1. CaPbTe2 [P4/mmm]: MACE-MPA-0 (machine-learned potential) V/N 34.4 Å3/atom
2. Sr6AgPt [R-3]: GGA-PBEsol V/N 42.9 Å3/atom
3. Cu2SO3 [P2_1/c]: r²SCAN V/N 11.4 Å3/atom
4. YPd5S [P4/mmm]: BEEF-vdW V/N 17.3 Å3/atom
5. MgDy2S3 [P-3m1]: r²SCAN V/N 20.8 Å3/atom
6. ordered SrPt2Sn0.5Ge0.5Si [P-4m2], at 4 GPa: PET-MAD-S 1.6 (machine-learned potential) V/N 19.1 Å3/atom
7. pentacene (C22H14) [P-1], at 0.5 GPa: SevenNet-0+D3(BJ) (machine-learned potential) V/N 8.6 Å3/atom [experimental value: C22H14 (P-1) at ambient pressure: volume 9.94 Å³/atom (200 K, diffraction)]
8. wurtzite MgS [P63mc], started as wurtzite: r²SCAN V/N 22.6 Å3/atom [experimental value: MgS (Fm-3m): volume 17.61 Å³/atom (diffraction)]
9. Pd6SiC2 [P-6]: MS-B86bl V/N 12.6 Å3/atom
10. TaNb2MoC4 [P1], P1 order: r²SCAN V/N 11.0 Å3/atom
11. NbPt5Zn2 [I4/mmm], (001)-plane biaxial strain: -1%: r²SCAN V/N 14.9 Å3/atom
12. CaPdP [P63/mmc], -1% biaxial strain in the (10-10) plane: r²SCAN V/N 19.7 Å3/atom
13. VFeCoAu [Pmmm]: PET-OMat-S (machine-learned potential) V/N 13.1 Å3/atom
14. LaSb2O4Cl [P4/mmm]: GGA-PBEsol V/N 16.2 Å3/atom
15. Ni2CuSn [Fm-3m]: r²SCAN V/N 12.9 Å3/atom [experimental value: volume 13.05 Å³/atom (diffraction)]
16. C10H6O6 [C2/c], at 1.5 GPa: rVV10 V/N 9.1 Å3/atom [experimental value: C10H6O6 (C2/c) at ambient pressure: volume 10.47 Å³/atom (296 K, diffraction)]